Cu$_{2}$MnSiS$_{4}$ (space group I-42m) / LDA / largest on-site spin moment 4.391 Bohr magnetons; vs experiment: Cu2MnSiS4 (Pmn21): ordered moment 4.1 μB (for Mn, 2 K, neutron powder diffraction)
Fr$_{2}$CuF$_{5}$ (space group P4/mmm) / r2SCAN (remark: doubtful: a reported test of magnetic order or of stability may not show what is said of it) / largest on-site spin moment 1.161 Bohr magnetons